Simulation summary

According to PBE, Pt$_{3}$Ru$_{5}$ (Pmm2, No. 25) (remark: without LO-TO splitting) has a highest-frequency Γ mode without LO–TO splitting of 216 cm⁻¹.

According to PBEsol, NiW (P4/mmm, No. 123) (+1.6% biaxial strain in the (001) plane, other dimensions held) (remark: without LO-TO splitting) has a highest-frequency Γ mode without LO–TO splitting of 204 cm⁻¹.

According to PBEsol, wurtzite GeSi (P6$_{3}$mc, No. 186) (remark: without LO-TO splitting) has a highest-frequency Γ mode without LO–TO splitting of 407 cm⁻¹. Experiment gives Si0.5Ge0.5 (diamond-type random alloy, Fd-3m) a highest zone-centre phonon of 490 cm⁻¹ (film, 300 K, Raman scattering).

At the PET-OMat-S+D3(BJ) (machine-learned potential) level, anatase O$_{2}$Ti (I4$_{1}$/amd, No. 141) (+2% uniaxial strain along [110], other dimensions held) (remark: without LO-TO splitting) shows a highest-frequency Γ mode without LO–TO splitting of 596 cm⁻¹. In the lab, unstrained O2Ti (anatase, I41/amd) shows a highest zone-centre phonon of 639 cm⁻¹ (powder, Raman).

At the PBE level, BGeLiO$_{4}$ (I$\bar{4}$, No. 82) (+4.5% shear strain between [110] and [001]) (remark: without LO-TO splitting) shows a highest-frequency Γ mode without LO–TO splitting of 914 cm⁻¹.

According to r²SCAN, Cs$_{2}$I$_{6}$LiSb (Fm$\bar{3}$m, No. 225) (remark: without LO-TO splitting) has a highest-frequency Γ mode without LO–TO splitting of 178 cm⁻¹.

At the PBE level, rutile-type F$_{2}$Fe (-0.5% uniaxial strain along [001]) (remark: without LO-TO splitting) shows a highest-frequency Γ mode without LO–TO splitting of 464 cm⁻¹. As measured, unstrained F2Fe (P42/mnm) has a highest zone-centre phonon of 494 cm⁻¹ (Raman).

At the optB88-vdW level, AlSSeTl (R3m, No. 160) (remark: without LO-TO splitting) shows a highest-frequency Γ mode without LO–TO splitting of 353 cm⁻¹.

At the PET-OMat-S (machine-learned potential) level, HfW2VO8 (P-4m2) (remark: doubtful: it relaxed to a cell whose proportions differ from the given one's by over 8%; without LO-TO splitting) shows a highest-frequency Γ mode without LO–TO splitting of 636 cm⁻¹.

According to SevenNet-l3i5 (machine-learned potential), InP$_{2}$Ti (P4/mmm, No. 123) (remark: without LO-TO splitting) has a highest-frequency Γ mode without LO–TO splitting of 260 cm⁻¹.

According to PBE, C$_{2}$TaY (R$\bar{3}$m, No. 166) (remark: without LO-TO splitting) has a highest-frequency Γ mode without LO–TO splitting of 664 cm⁻¹.

According to r²SCAN, a free-standing 2D crystal of CaH$_{2}$O$_{2}$ (-1.5% biaxial strain in its plane) (remark: without LO-TO splitting) has a highest-frequency Γ mode without LO–TO splitting of 3888 cm⁻¹.